When ordered PtGe0.25Si0.75 in Cm, monoclinic is calculated with PET-OMat-S (machine-learned potential), the lowest ω_opt(Γ) (< 0 if imaginary) is -30.68 cm⁻¹. We ran PBEsol on baddeleyite TiO2 (ε_biax = +1.6% in the (001) plane) and found that its E_strain is 5.677 meV/atom and its average in-plane normal stress (+ tensile, − compressive) is 6.104 GPa. We ran optB88-vdW on TaWSSe3 in P3m1 (+1.5% biaxial strain in the (0001) plane) and found that its atomic volume is 22 Å^3/atom. We ran PET-MAD-S 1.6 (machine-learned potential) on hexagonal WN in P-6m2, hexagonal (at a pressure of 8 GPa) and found that its atomic volume is 10 Å^3/atom. In experiments on WN (P-6m2) at ambient pressure, the volume is 10.23 Å³/atom (diffraction). When InB7N8 in Amm2, orthorhombic is calculated with PBE+D3(BJ), the electron effective mass is 0.64 m₀. We ran PBEsol on the Co-Cu compound CoCu3 in Cmmm, orthorhombic and found that its D(E) averaged from about 0.2 eV below to about 0.2 eV above EF is 0.700 states/eV per atom, its mean carrier speed at the Fermi energy is 3.908 10⁵ m/s, its spin polarization near the Fermi level is -51.50 % and its highest spin magnetic moment among all atomic sites is 1.508 Bohr magnetons. When the chromium molybdenum nitride CrMoN2 in P6_3/mmc, hexagonal is calculated with AM05 (remark: doubtful), the D(E) averaged from about 0.2 eV below to about 0.2 eV above EF is 0.593 states/eV per atom. When PtS2 in P63mc is calculated with PET-OMat-S+D3(BJ) (machine-learned potential), the atomic volume is 18 Å^3/atom. In experiments on PtS2 (P-3m1), the volume is 18.26 Å³/atom (diffraction).